SrHfIr2Al [I-4m2] was studied in PBEsol+SOC, where its mean atomic volume equals 20.3 Å3/atom.
Hf3TaNi2 [Fmm2] was studied in HSEsol, where its mean atomic volume equals 16.7 Å3/atom.
Within PET-OMat-S (machine-learned potential), chalcopyrite CuBS2 (under uniaxial strain of +1% in the [110] direction) is found to have a mean atomic volume of 14.3 Å3/atom.
Within DFT (r2SCAN), CsAg2Br3 [Immm] is found to have a mean atomic volume of 32.4 Å3/atom.
Mg2Ta2O7 [C2/m] was studied in SCAN+rVV10, where its mean atomic volume equals 13.3 Å3/atom.
GaSb was studied in vdW-DF-C09, where its mean atomic volume equals 29.3 Å3/atom.
Sr3AsBr3 [Pm-3m, no. 221] was studied in optB88-vdW, where its mean atomic volume equals 34.3 Å3/atom.
TaNb3C2N2 [P3m1] was studied in DFT (PBEsol), where its mean atomic volume equals 11.0 Å3/atom.
Within rev-vdW-DF2, MoFe3Si2 [P4/mmm, no. 123] is found to have a mean atomic volume of 11.2 Å3/atom.
Within DFT (r2SCAN), RbScZnBr3Cl3 [P1, no. 1] is found to have a mean atomic volume of 31.7 Å3/atom.
Within DFT (PBEsol), Mg2PdH4 [I4/mmm] is found to have a mean atomic volume of 8.9 Å3/atom.
Al2Si2S3O3 [P1, no. 1] was studied in hybrid DFT (HSE06), where its mean atomic volume equals 14.3 Å3/atom.
Pb3CdTe4 [C2/m, no. 12] was studied in PET-OMAD-S (machine-learned potential), where its mean atomic volume equals 31.7 Å3/atom.
Within PET-OMat-S (machine-learned potential), Al5PAs3Sb [R3m, no. 160] is found to have a mean atomic volume of 24.2 Å3/atom.
Within WC, Y2S2Se [Immm] is found to have a mean atomic volume of 26.8 Å3/atom.
Li2PtO3 [C2/m, no. 12] was studied in r2SCAN+D3(BJ)-ATM, where its mean atomic volume equals 9.2 Å3/atom.
NbTiS4 [P-1, no. 2] was studied in r2SCAN+D3(BJ), where its mean atomic volume equals 19.1 Å3/atom.
Within DFT (r2SCAN), Zn2SnGeBi4 [I-4, no. 82] is found to have a mean atomic volume of 33.2 Å3/atom.
Within DFT (r2SCAN), Pb2CdS2Se [P1, no. 1] is found to have a mean atomic volume of 27.0 Å3/atom.
MgH4O2I2 [C2/m, no. 12] was studied in r2SCAN+D3(BJ), where its mean atomic volume equals 19.0 Å3/atom.
Within DFT (r2SCAN), Pb4O2SBr2 [C2/m] is found to have a mean atomic volume of 26.1 Å3/atom.
Within hybrid DFT (HSE06), HfIrCu [Cmcm] (-1.6% biaxial strain in the (010) plane) is found to have a mean atomic volume of 16.0 Å3/atom.
Within PET-OMat-S (machine-learned potential), KGaBr3 [C2/m] is found to have a mean atomic volume of 38.3 Å3/atom.
Measurements on NaAlSi (P4/nmm) find a volume of 21.03 Å³/atom (diffraction). Within revPBE0, NaAlSi [P6_3/mmc, no. 194] is found to have a mean atomic volume of 23.9 Å3/atom.